DFT results

Task: estimate the DFT (PBEsol) result for InAl$_{2}$As$_{2}$P (space group No. 156).
Answer: computed minimum direct band gap 0.951 eV

When Be0.6Zn0.4O (alloy, wurtzite, P63mc) is measured, the band gap is 5.01 eV.
Q: What does r2SCAN meta-GGA give for Be$_{3}$Zn$_{2}$O$_{5}$ (space group No. 160)?
A: The computed minimum direct band gap is 2.028 eV.

Task: estimate the GW (G0W0 from r2SCAN) result for RhBiSe (space group No. 198) (lattice fixed to that of RhSbSe).
Answer: computed minimum direct band gap 1.234 eV

Q: What does PBEsol+D3(BJ) give for NaCuGaBO4 (space group I-4) (on the lattice of CuAgGaBO4)?
A: The computed minimum direct band gap is 0.587 eV.

Task: estimate the HSE06 hybrid DFT result for Sc$_{2}$SnSe$_{4}$ (space group No. 227) (lattice fixed to that of Sc$_{2}$GeSe$_{4}$).
Answer: computed minimum direct band gap 1.101 eV

Q: What does DFT-LDA give for Re2MoS5Se (space group Cm) (remark: doubtful: the gap is so narrow that the bands may be crossed or inverted)?
A: The computed minimum direct band gap is 0.495 eV.

Q: What does HSEsol give for Be$_{2}$ZnCdS$_{4}$ (space group No. 7)?
A: The computed minimum direct band gap is 4.085 eV and the hole conductivity effective mass (directional harmonic mean) is 0.544 mₑ.

Q: What does WC give for KNa2AuO2 (space group Pnnm)?
A: The computed minimum direct band gap is 2.165 eV.

Task: estimate the rVV10 result for Au2BrI (space group P-421m) (+1% uniaxial strain along [110], other dimensions held).
Answer: computed minimum direct band gap 1.306 eV

Experiment gives CuSbS2 (Pnma) a smallest direct gap of 1.45 eV (powder, diffuse reflectance).
Q: What does DSH give for chalcostibite CuSbS$_{2}$?
A: The computed minimum direct band gap is 1.850 eV.

Q: What does DFT-LDA give for Sr2LaSbO6 (space group C2/m)?
A: The computed minimum direct band gap is 3.933 eV.

Task: estimate the HSE06 hybrid DFT result for MgY$_{2}$F$_{8}$ (space group No. 12) (+1.5% strain applied along the [010] axis).
Answer: computed minimum direct band gap 9.541 eV

Task: estimate the HSE06 hybrid DFT result for Pb$_{5}$ZnS$_{3}$Se$_{3}$ (space group No. 146).
Answer: computed minimum direct band gap 2.085 eV

Task: estimate the r2SCANh result for BaCaTe$_{2}$ (space group No. 166).
Answer: computed minimum direct band gap 3.081 eV

Q: What does rev-vdW-DF2 give for SrAl2S4 (space group I422)?
A: The computed minimum direct band gap is 3.887 eV.

Task: estimate the CAM-B3LYP result for InGa$_{3}$P$_{4}$ (space group No. 160) (lattice fixed to that of InGa$_{3}$As$_{4}$).
Answer: computed minimum direct band gap 3.562 eV